Ru4Au5 (space group I4/mmm, no. 139) by PBEsol → lattice parameter along the a axis 8.471 Å, unit-cell edge length c 3.869 Å, ρ 16.62 g cm⁻³, average distance from each atom to its closest neighbor 2.635 Å, average distance from Au to its 12 nearest neighbors 2.833 Å
K2CdGeSe4 (space group I-42m, no. 121) by PET-OMat-S (machine-learned potential) → E_form -0.81 eV/atom
SrCa2Ag9 (space group C2/m, no. 12), Ca_Ag^{0} (site 1 of 3), 36-site supercell, all Δμ = 0 relative to the elemental phases by HSE06 (remark: doubtful: it includes the strain energy of another functional's geometry) → formation enthalpy 1.18 eV
Ca3MgIn (space group Cmcm), (001) surface, 8.2 Å film by LDA → work function φ 3.30 eV
2H-WSe2 by HISS → theoretical widest band gap in the vicinity of the Fermi level 1.550 eV, theoretical occupied-unoccupied gap 1.550 eV; vs lab value: band gap = 1.2 eV (2H)
NbNi8 (space group I4/mmm) by PBEsol+DMFT → largest local d moment surviving at long times in the paramagnet 0.169 μB, largest instantaneous d-electron local moment 1.734 μB, quasiparticle mass enhancement 1/Z 1.742
Sr2Ca2MgCdP4 (space group Cm, no. 8) by HSE06 → theoretical bandgap energy 1.83 eV
CuPtF6 (space group P-1, no. 2), Ga_Cu (site 1 of 2), 1 out of 6 by HSE06 (remark: doubtful) → theoretical widest band gap in the vicinity of the Fermi level 2.019 eV
Sr2Ta5O9 (space group P4/mmm, no. 123), Ar_i^{0}, 32-atom supercell by r²SCAN → largest displacement magnitude among host-lattice atoms 0.785 Å
Cd3ZnSTe3 (space group R3m) by r²SCAN → mean atomic volume 30.9 Å³ per atom
InAlAsSb (space group R3m, no. 160), Cd_In (next to 1 As and 3 Sb), 1 out of 8 by r²SCAN → lattice parameter along the a axis 4.305 Å, unit-cell edge length c 43.01 Å, average distance from the impurity site to the 4 nearest atoms 2.710 Å, change in cell volume per atom -0.582 %
Ga4AlSb5 (space group I-4, no. 82) by HSE06 → electron band mass 0.05 m_0
SrCuInSe3 (space group P2_1/m, no. 11), (001)-oriented surface, 17.0 Å slab by PBEsol (remark: doubtful: the gap is so narrow that the bands may be crossed or inverted) → theoretical bandgap energy 0.10 eV
Ga2AlBAs4 (space group R3m, no. 160), (11-20)-oriented surface, 7.7 Å slab by LDA → E_vac − E_CBM 4.24 eV
Sr2P2O7 (space group C2/m, no. 12) by r²SCAN (remark: doubtful) → hole effective mass (harmonic mean over directions) 2.755 m_0
In3Ga2Sn2 (space group C2/m, no. 12), (100)-oriented surface, 10.2 Å slab by vdW-DF-C09 (remark: doubtful) → electronic DOS in a window of about ±0.2 eV centered on the Fermi energy 0.426 states/eV per atom
TaVB4 (space group P6/mmm, no. 191), (11-20)-oriented surface, 9.1 Å slab by HSE06 → theoretical bandgap energy 0.00 eV
SrCu2O2 (space group I4_1/amd, no. 141), P_O, 1 out of 20 by SevenNet-l3i5 (machine-learned potential) → ΔE_sub 3.42 eV
Sc4Si3GeO14 (space group R-3m, no. 166) by PBEsol → photon energy at which the absorption coefficient reaches 10 μm⁻¹ 4.693 eV, spectral reflectance at 589 nm 14.28 %, n(589 nm) 2.215, imaginary part of the refractive index at 589 nm 0.000, n(193 nm) 2.521, imaginary part of the refractive index at 193 nm 1.158
SnGeSi4 (space group P-3m1, no. 164), Ge_i^{0}, 36-atom supercell by r²SCAN → largest displacement magnitude among host-lattice atoms 1.339 Å
orthorhombic-II HfO2, (010)-oriented surface, 9.9 Å slab by HLE16 → IP 9.11 eV
Ge2Mg2Se3Te (space group Cm) by PBEsol → electron band mass 0.23 m_0
Cd5ZnS3Se3 (space group R3, no. 146), As_Se (site 3 of 3), 1 out of 12 by DD-r2SCANH → theoretical widest band gap in the vicinity of the Fermi level 0.938 eV, net spin magnetisation per cell 1 μB, maximum local spin moment 0.267 μB
InAl7N8 (space group Pm, no. 6) by optB88-vdW → theoretical widest band gap in the vicinity of the Fermi level 2.747 eV, theoretical occupied-unoccupied gap 2.747 eV
YAgS2 (space group C2), (100) surface, 10.0 Å film by HSE06 → theoretical direct band gap 2.947 eV
MgY2Se3 (space group I4/mmm, no. 139), (110)-oriented surface, 11.2 Å slab by HSE06 → electronic DOS in a window of about ±0.2 eV centered on the Fermi energy 0.320 states/eV per atom
Ni4Cu3Zn (space group I4/mmm, no. 139) by HSE06 → electronic DOS in a window of about ±0.4 eV centered on the Fermi energy 0.497 states/eV per atom
U3Ga5 (space group Cmmm, no. 65) by PET-OMat-S (machine-learned potential) → E_form -0.17 eV/atom
Nb5VW4 (space group P4/mmm, no. 123), (101)-oriented surface, 6.3 Å slab by HSE06 → theoretical bandgap energy 0.00 eV
Ba2LiAg3InGe3 (space group P-4m2, no. 115) by PBEsol → spectral reflectance at 589 nm 53.92 %, n(589 nm) 1.493, imaginary part of the refractive index at 589 nm 2.597, n(193 nm) 0.995, imaginary part of the refractive index at 193 nm 1.711
Sr5Ge2Sb (space group Fmmm), neutral Ge vacancy, 32-atom cell by HSEsol → electronic DOS in a window of about ±0.4 eV centered on the Fermi energy 0.351 states/eV per atom
Ta5Mo3 (space group P4/mmm, no. 123), (110)-oriented surface, 4.5 Å slab by HSE06 (remark: doubtful: it includes the strain energy of another functional's geometry) → surface energy σ 2.88 J m⁻²